LDA predicts that tetragonal FeIn₂S₄ (space group #82) has a density of states within about 0.2 eV of the Fermi level of 0.555 states/eV per atom, a spin polarisation near the Fermi level of -99.99 % and a largest spin moment on one atom of 3.122 μB. GLLB-SC gives cubic Cs₂LiNF₆ (space group #225) (external pressure of 3 GPa) a mean electron effective mass of 2.62 m_e. vdW-DF2 predicts that trigonal Ni₈AuInSn₂ (space group #156) (external pressure of 4 GPa) has a density of states within about 0.4 eV of the Fermi level of 1.018 states/eV per atom. r2SCAN predicts that Ba2IrPtIn4 (space group Amm2) has a lattice constant a of 8.105 Å, a lattice constant b of 4.515 Å, a density of 8.730 g/cm³ and a mean distance to the nearest neighbour of 2.894 Å. MACE-MPA-0 (machine-learned potential) gives hexagonal FePdNi (space group #187) a bulk modulus of 161 GPa. EAM (force field) gives tetragonal CuTi₄Al₅ (space group #123) ([001], [110] shear strain component = +2.25%) an energy relative to the unstrained cell of 0.834 meV/atom and a shear stress of 0.704 GPa. rVV10 predicts that triclinic C₁₆H₄F₆P₂O₂ (space group #2) has a calculated smallest direct gap of 1.482 eV. r²SCAN+D3(BJ) predicts that 2H-TaS₂ (uniaxial strain ε = -1.2% along [11̄00]) has a volume of 19.1 Å³/atom. When unstrained TaS2 (P63/mmc) is measured, the volume is 19.18 Å³/atom (diffraction). optB88-vdW gives NbIr3Ga2 (space group P4/mmm) (at 5 GPa) a volume of 14.6 Å³/atom. PBEsol predicts that Ag4WO5 (space group I4/m) has a volume of 13.3 Å³/atom. HSE06 gives tetragonal BaIn₆Pb₂ (space group #123) a calculated band gap of 0.00 eV. r²SCAN+D3(BJ) gives rhombohedral CS₂ (space group #166) an elastic constant C44 of 1.15 GPa.